Compound; Space group; Case; Method; Remark; Result; experimental value
intermetallic MnCu₂Ga; #123; Ga-site Pb (Pb_Ga), 1 of 8 replaced; DFT (PBEsol); -; energy of substitution 1.79 eV; -
potassium lithium phosphide (K₂LiP); #63; -; hybrid DFT (HSE06); -; calculated band-gap energy 1.31 eV; -
Cs2LiMnH6; P-3m1; -; DFT (PBEsol); -; "C13 1.09 GPa; C33 59.99 GPa; C44 6.39 GPa; largest local magnetic moment (spin contribution) 2.051 Bohr magnetons; Poisson's ratio (Voigt–Reuss–Hill average) 0.254"; -
intermetallic RuIn₂; #123; neutral In on the Ru site (In_Ru), supercell of 24 atoms, under indium-rich conditions; TPSS; doubtful: it includes the strain energy of another functional's geometry; formation energy E_f 2.00 eV; -
full-Heusler TiFe₂Si; -; (110) surface, 4.0 Å thick; r2SCAN+rVV10; doubtful; net magnetic moment μ 0.50 Bohr magnetons per atom; -
rhenium molybdenum oxide (Re₃MoO₁₂); #47; Re-site Nb (Nb_Re) (site 1 of 2), 1 of 6 replaced; DFT (r2SCAN); doubtful; energy of substitution -3.85 eV; -
potassium nitrite; #14; (010) surface, 14.3 Å thick; DFT-LDA; -; ionization potential 5.16 eV; -
intermetallic Mg₄RhNi; #97; (100) surface, 9.3 Å thick; DFT (PBEsol); -; E_vac − EF 3.45 eV; -
copper titanium oxide (Cu₂Ti₃O₈); #12; Ti-site Zr (Zr_Ti) (site 1 of 2), 1 of 6 replaced; WC; "not the ground state; doubtful"; calculated largest spacing between adjacent energy levels near the Fermi level 1.238 eV; -
intermetallic Co₂Pt₄CuAl; #8; -; hybrid DFT (HSE06); -; net magnetic moment μ 0.63 Bohr magnetons per atom; -
MoCS; Cmc21; (010) surface, 15.1 Å film; DFT (PBEsol); -; surface energy σ 1.11 J/m2; -
intermetallic SrAu₂In; #166; In-site Ge (Ge_In), 1 of 8 replaced; vdW-DF2; -; density of states N(E) averaged over approximately EF ± 0.4 eV 0.487 states/eV per atom; -
tellurium(IV) iodide; #2; I-site Se (Se_I) (1-fold site), 1 of 24 replaced; DD-RSH-CAM; -; "calculated largest spacing between adjacent energy levels near the Fermi level 1.060 eV; largest local magnetic moment (spin contribution) 0.434 Bohr magnetons"; -
intermetallic Mn₂CoPd₃Ni₉; #8; -; PET-OMat-S (machine-learned potential); -; volume per atom 12.2 A^3/atom; -
zirconium iridium phosphide (ZrIrP); #62; -; DFT (PBEsol); -; density of states N(E) averaged over approximately EF ± 0.4 eV 0.248 states/eV per atom; -
rubidium sodium bismuth arsenide (Rb₄Na₂BiAs); #12; -; DFT (r2SCAN); -; "G_Hill 8.07 GPa; E_Hill 20.19 GPa; Γ-point frequency of the computational cell's topmost phonon branch 148.8 cm^-1; mixing enthalpy with respect to P63/mmc Rb₂NaBi and P63/mmc Rb₂NaAs 9.065 meV/atom; Poisson's ratio (Voigt–Reuss–Hill average) 0.251; longitudinal sound speed in the polycrystalline material 2.630 km/s"; -
orthorhombic TlO₄Cl; #62; (001) surface, 7.5 Å thick; DFT-LDA; -; E_vac − E_CBM 2.98 eV; -
ZnCd3Hg2S6; P1; -; DFT (PBEsol); doubtful; static relative permittivity 12.4; -
titanium(IV) selenide; #29; -; SevenNet-l3i5+D3(BJ) (machine-learned potential); -; volume per atom 19.9 A^3/atom; TiSe2 (P-3m1): volume 21.80 Å³/atom (diffraction)
intermetallic Pt₂NiAgAl₆; #156; -; DFT (r2SCAN); -; ΔHf -0.70 eV per atom; -
W6Ni7; R-3m; (10-11) surface, 4.0 Å film; hybrid DFT (HSE06); -; density of states N(E) averaged over approximately EF ± 0.2 eV 0.645 states/eV per atom; -
intermetallic Sc₅RhAu₄; #123; (110) surface, 9.4 Å thick; DFT (PBEsol); -; calculated band-gap energy 0.00 eV; -
calcium manganese iodide (Ca₂MnI₆); -; neutral Mn on the Ca site (Mn_Ca) in a sheet, cell size N_atoms = 36; r2SCAN+rVV10; -; ionization potential 6.41 eV; -
AlB2-type yttrium diboride; -; B-site Se (Se_B), 1 of 36 replaced; DFT (r2SCAN); -; "lattice constant a 3.309 Å; c-axis length 3.900 Å; average distance from the impurity site to the 3 nearest atoms 2.198 Å; relative change in volume per atom 1.452 %"; -
VTaCSi; #164; neutral vacancy on the Ta sublattice (v_Ta), pure-element reservoirs, 32-atom supercell; hybrid DFT (HSE06); doubtful: it includes the strain energy of another functional's geometry; formation energy E_f 3.18 eV; -
Cs2Ca2H2Cl3F; Fmmm; -; hybrid DFT (HSE06); -; B0 28 GPa; -
tin zinc oxide (Sn₂ZnO₃); #31; ultrathin sheet, 2-layer stack; DFT-LDA; -; directionally averaged hole effective mass (harmonic mean) 1.881 m0; -
barium lead zirconium oxide (BaPbZr₂O₆); #8; neutral H interstitial (Hᵢ), cell size N_atoms = 30; DFT (r2SCAN); -; maximum atomic displacement in the host lattice 0.932 Å; -
anticotunnite dimagnesium silicide; -; Si-site As (As_Si), 1 of 16 replaced; PET-OMAD-S (machine-learned potential); -; energy of substitution -1.22 eV; -
YSc2Sb3; -; (100) film, about 8 Å thick ({110} on the underlying cubic axes), with Lu for the outermost Y; DFT (r2SCAN); -; density of states N(E) averaged over approximately EF ± 0.2 eV 0.199 states/eV per atom; -
scandium indium hafnium nitride (ScIn₂Hf₄N₇); #12; -; DFT-LDA; -; density of states N(E) averaged over approximately EF ± 0.4 eV 0.170 states/eV per atom; -
zirconium aluminum tin antimonide (Zr₁₀AlSnSb₄); #5; neutral vacancy on the Zr sublattice (V_Zr) (6-fold site), pure-element reservoirs, 32-atom supercell; DFT-LDA; doubtful: it includes the strain energy of another functional's geometry; formation energy E_f 2.15 eV; -